Computed values

hexagonal ZnCoLa (P-6m2), cell parameters taken from LaIrZn | WC | density of states within about 0.2 eV of the Fermi level 0.899 states/eV per atom | mean Fermi velocity 2.732 10⁵ m/s | largest spin moment on one atom 0.000 μB
monoclinic HgZn2AgMg2 (C2/m), +2.25% biaxial strain parallel to (001) | r2SCAN | density of states within about 0.2 eV of the Fermi level 0.263 states/eV per atom | mean in-plane stress, positive in tension 3.060 GPa
cubic Cd2AgSc (Fm-3m) | PBEsol | density of states within about 0.2 eV of the Fermi level 0.434 states/eV per atom | mean Fermi velocity 5.716 10⁵ m/s | shear modulus (Hill average) 34.53 GPa | Young's modulus (Hill average) 92.64 GPa | elastic constant C11 111.5 GPa | elastic constant C12 90.43 GPa
tetragonal BiTi2 (I4/mmm), +3% biaxial strain parallel to (100) | PBEsol | density of states within about 0.2 eV of the Fermi level 1.200 states/eV per atom | energy relative to the unstrained cell 9.536 meV/atom | mean in-plane stress, positive in tension 2.611 GPa
trigonal Al2AgAu2La (P-3m1) | HSE06 | density of states within about 0.2 eV of the Fermi level 0.431 states/eV per atom
tetragonal Rh2CaBaGe2 (P4mm) | SCAN | density of states within about 0.2 eV of the Fermi level 0.497 states/eV per atom
tetragonal Al3CuNiPt (P4mm) | optB88-vdW | density of states within about 0.2 eV of the Fermi level 0.305 states/eV per atom
monoclinic CuCdPbMgTe4 (P2/m) | TASK | density of states within about 0.2 eV of the Fermi level 0.453 states/eV per atom
cubic Laves phase Ni2Zr | r2SCAN | density of states within about 0.2 eV of the Fermi level 0.930 states/eV per atom | Drude plasma energy (mean over directions) 3.562 eV
tetragonal NiTa (P4/nmm), cell parameters taken from TaPd | SCAN | density of states within about 0.2 eV of the Fermi level 0.558 states/eV per atom | mean Fermi velocity 4.301 10⁵ m/s
cubic TaHf3CN3 (Pm-3m) | SOGGA | density of states within about 0.2 eV of the Fermi level 0.291 states/eV per atom
TaWSe3S (Pm), +0.75% biaxial strain in the (001) plane | LDA (VWN) | density of states within about 0.2 eV of the Fermi level 0.500 states/eV per atom
MoAs2 (C2/m), +4.5% uniaxial strain along [001] | LDA | density of states within about 0.2 eV of the Fermi level 0.326 states/eV per atom | energy relative to the unstrained cell 22.79 meV/atom | uniaxial stress, positive in tension 10.10 GPa
orthorhombic Al3RhIr2 (Cmmm), +2% biaxial strain parallel to (001) | HSE06 | density of states within about 0.2 eV of the Fermi level 0.228 states/eV per atom | energy relative to the unstrained cell 14.67 meV/atom | mean in-plane stress, positive in tension 8.623 GPa
SrCu4P2 (R-3m) | LDA | density of states within about 0.2 eV of the Fermi level 0.244 states/eV per atom
ScPt2Zn (I4/mmm), -0.75% uniaxial strain along [100] | r2SCAN | density of states within about 0.2 eV of the Fermi level 0.274 states/eV per atom | mean Fermi velocity 7.854 10⁵ m/s | energy relative to the unstrained cell 0.404 meV/atom | uniaxial stress, positive in tension -1.014 GPa
tetragonal Ag8ScHf (P4/m) | optB88-vdW | density of states within about 0.2 eV of the Fermi level 0.255 states/eV per atom
Pd4InGaAl4 (C2/m), -2% uniaxial strain along [001] | HSE06 | density of states within about 0.2 eV of the Fermi level 0.214 states/eV per atom | energy relative to the unstrained cell 3.160 meV/atom | uniaxial stress, positive in tension -3.095 GPa
Pt, +0.5% biaxial strain parallel to (110) | r²SCAN+SOC | density of states within about 0.2 eV of the Fermi level 1.586 states/eV per atom | mean Fermi velocity 4.101 10⁵ m/s | Drude plasma energy (mean over directions) 7.557 eV | resistivity times mean free path, ρλ (mean over directions) 4.361 10⁻¹⁶ Ω m² | energy relative to the unstrained cell 0.622 meV/atom | mean in-plane stress, positive in tension 1.389 GPa [experiment: unstrained Pt (Fm-3m): plasma energy = 5.15 eV (Drude fit by eye to infrared optical constants)]
Y6Al2O (Fm-3m) | HSE06 (remark: doubtful: the average over energy may be far from the value at the Fermi level itself, and can even change the other way) | density of states within about 0.2 eV of the Fermi level 0.681 states/eV per atom
cubic ZnCuAgAu (F-43m) | WC | density of states within about 0.2 eV of the Fermi level 0.278 states/eV per atom | mean Fermi velocity 12.60 10⁵ m/s
SnPbSi2CGe3 (Cm) | LDA | density of states within about 0.2 eV of the Fermi level 0.105 states/eV per atom
tetragonal ZnPt2TiLa (I-4m2) | OFR2 | density of states within about 0.2 eV of the Fermi level 1.081 states/eV per atom
tetragonal GaAuTiSc (P4mm) | OFR2 | density of states within about 0.2 eV of the Fermi level 0.872 states/eV per atom | mean Fermi velocity 2.948 10⁵ m/s